{"formula": "LuPtP (lutetium platinum phosphide)", "sg": "Amm2", "xc": "HSE12s", "theoretical Eg [eV]": 0.00}
{"formula": "Al4Sb3As", "sg": "R-3m", "xc": "DFT (LDA)", "lowest Γ-point phonon frequency excluding acoustic modes (imaginary reported as negative) [cm⁻¹]": 59.40}
{"formula": "IrPt", "sg": "R-3m", "xc": "DFT (r2SCAN)", "calculated density [g/cm³]": 21.84, "average distance from each atom to its closest neighbor [Å]": 2.741, "a [Å]": 2.762, "c [Å]": 13.37, "average distance from the Pt site to its 12 nearest neighbors [Å]": 2.751}
{"formula": "LiSrZnF6 (lithium strontium zinc fluoride)", "sg": "P312", "xc": "mBEEF", "remark": "doubtful: a missing or small moment may come from starting with too little spin, or none", "average DOS within approximately ±0.2 eV of the Fermi level [states/eV per atom]": 1.046}
{"formula": "rutile GeO2", "sg": "P42/mnm", "case": "+2.4% uniaxial strain along [110]", "xc": "DFT (r2SCAN)", "theoretical Eg [eV]": 2.27, "experiment": "unstrained GeO2 (rutile, P42/mnm): band gap = 4.68 eV (10 K, optical absorption)"}
{"formula": "intermetallic TiTaMnNi", "sg": "F-43m", "xc": "TPSS", "theoretical Eg [eV]": 0.00}
{"formula": "HgZn4SeTe4", "sg": "Cm", "xc": "r2SCAN+SOC", "remark": "doubtful: it includes the strain energy of another functional's geometry", "E_form [eV per atom]": -0.52}
{"formula": "intermetallic MoNb6In", "sg": "Pm-3", "xc": "hybrid DFT (HSE06)", "theoretical Eg [eV]": 0.00}